According to optB88-vdW, the (110) surface of zinc-blende SiGe (space group F-43m) (3.9 Å film, hydrogen-capped) has a VBM depth below vacuum of 5.12 eV.

According to DFT (PBEsol), a two-dimensional crystal of BSb (boron antimonide) has a VBM depth below vacuum of 4.57 eV.

According to PBE+D3(BJ), a neutral vanadium-on-tantalum antisite defect in hexagonal Se4TaV (space group P-6m2, No. 187) (-0.8% biaxial strain in the (0001) plane, 24-atom supercell) has an electronic density of states near the Fermi level (within about 0.4 eV) of 0.540 states/eV per atom, a degree of spin polarisation around EF of -13.88 %, a total magnetization of the cell of 4.968 μB and a maximum local spin moment of 0.921 μB.

At the rev-vdW-DF2 level, a sheet of GeSb2Se2Te2 (space group R3m) (1 layer) shows a formation energy of 0.02 eV atom⁻¹.

At the SevenNet-0 (machine-learned potential) level, orthorhombic Fe3Ni2Pt (space group Cmmm, No. 65) shows a formation energy of -0.08 eV atom⁻¹.

At the revPBE level, monoclinic CoMn2NiP2 (010) (space group P21/m, No. 11) (d_slab = 5.1 Å) (remark: doubtful: it includes the strain energy of another functional's geometry) shows a γ_surf of 1.81 J/m².

At the DFT (PBEsol) level, a thin film exposing the (311) face of Pd (palladium) (approximately 10 Å thick, with Fe on the outermost Pd sites) shows a theoretical VBM–CBM gap of 0.00 eV.

At the DFT (LDA) level, orthorhombic GeSiTi (100) (space group Fdd2, No. 43) (d_slab = 3.7 Å) shows a γ_surf of 2.02 J/m².

At the DFT (PBEsol) level, CsTlMg2Cl6 (space group P-6m2) shows an effective mass of electrons of 0.54 mₑ.

According to DFT (PBE), rhombohedral Ni4Pd (10-11) (space group R-3m, No. 166) (d_slab = 6.7 Å) has a theoretical VBM–CBM gap of 0.00 eV.

According to PET-OMAD-S+D3(BJ) (machine-learned potential), Bi4Sb2Se3Te6 (space group Cm) has a volume of 29.2 Å3/atom.

At the DFT (LDA) level, orthorhombic BiCa8O2Sb3 (space group Amm2, No. 38) shows a theoretical VBM–CBM gap of 0.69 eV.

According to DFT (PBE), N substituting for O (next to 1 Ti and 1 Zr) in Ba2ZrTiO6 (space group P4mm) (16.7% N) has a lattice parameter a of 5.849 angstrom, a cell length c of 4.276 angstrom, a ⟨d⟩ from the doped site to its 2 NNs of 2.119 angstrom and a volume change per atom of 2.005 %.

According to DFT (PBE), rhombohedral AuPd (space group R-3m, No. 166) (remark: doubtful: it includes the strain energy of another functional's geometry) has a formation energy of -0.03 eV atom⁻¹.

According to GFN1-xTB (tight binding), cubic gallium mononitride has a volume of 12.9 Å3/atom. Experimentally, GaN (P63mc) has a volume of 11.52 Å³/atom (diffraction).

At the DFT (PBEsol) level, orthorhombic CMo2N3Ti2 (100) (space group Imm2, No. 44) (d_slab = 5.7 Å) shows a mean nearest-neighbour distance of 2.015 angstrom, a film thickness measured between the outermost atomic centers of 4.151 angstrom and a minimum atomic pair distance r_min of 1.988 angstrom.

According to DFT (LDA), the (010) surface plane of orthorhombic NiSi (nickel monosilicide) (space group Pmmn, No. 59) (d_slab = 11.4 Å) has an electronic density of states near the Fermi level (within about 0.2 eV) of 0.362 states/eV per atom.

At the DFT (PBEsol) level, a two-dimensional crystal of SnSe (stannous selenide) shows a lattice parameter a of 4.234 angstrom, a unit cell dimension b of 4.254 angstrom, a mean nearest-neighbour distance of 2.692 angstrom, a thickness t measured between outermost atomic centres of 2.707 angstrom and a Sn–neighbour distance averaged over the 5 closest atoms of 2.940 angstrom.

According to MACE-MPA-0 (machine-learned potential), TaCo2Ag (space group P4/mmm) has a B0 of 209 GPa.

At the mBJ level, Ga substituting for Sn in SnSi3 (space group P3m1) (1 in 9) shows a theoretical max. energy gap near EF of 0.428 eV and a theoretical HOMO-LUMO gap of 0.000 eV.

According to RPBE, a thin film exposing the (11-20) face of AgCo (approximately 8 Å thick, with Cu on the outermost Ag sites) has a work function of 4.12 eV.

At the PBE+D3(BJ) level, TeSe5 (space group C2) shows a B0 of 30 GPa.

At the DFT (PBE) level, orthorhombic CoGePtSi (space group Pmn21, No. 31) (remark: doubtful: it includes the strain energy of another functional's geometry) shows a formation energy of -0.46 eV atom⁻¹.

According to DFT (PBE), a sheet of Sb8Se6Te3S3 (remark: doubtful: it includes the strain energy of another functional's geometry) has a formation energy of -0.13 eV atom⁻¹.

At the DFT (PBEsol) level, arsenic at the oxygen position (As_O) in rhombohedral LiInO2 (lithium indate) (space group R-3m, No. 166) (on 1 of 14 sublattice sites) shows a total magnetization of the cell of 1 μB and a maximum local spin moment of 0.265 μB.

According to DFT (PBEsol), hexagonal AsBe2K2P (11-20) (space group P-6m2, No. 187) (d_slab = 5.7 Å) has a γ_surf of 0.65 J/m².

According to MACE-MPA-0 (machine-learned potential), the (10-10) surface of SnSiC2 (space group P63mc) (14.5 Å film) has a γ_surf of 0.98 J/m².

At the PBE+D3(BJ) level, a sheet of MoSeTe (space group P21/m) (2 layers) shows a work function of 4.64 eV.

At the PET-OMat-S+D3(BJ) (machine-learned potential) level, rhombohedral ClNZn2 (space group R3m, No. 160) shows a wavenumber of the lowest-lying optical phonon at the Brillouin zone centre (negative if imaginary) of 66.58 1/cm.

At the DFT (LDA) level, a two-dimensional crystal of monoclinic SeTeW (space group Pm, No. 6) (thickness 1 layer) shows a VBM depth below vacuum of 5.21 eV.

According to MACE-MPA-0 (machine-learned potential), hexagonal CCaFKO3 (11-20) (space group P-6m2, No. 187) (d_slab = 10.3 Å) has a γ_surf of 0.44 J/m².

At the hybrid DFT (HSE06) level, trigonal SrCeO3 (strontium cerium oxide) (space group P3m1, No. 156) shows a theoretical Eg^dir of 3.542 eV.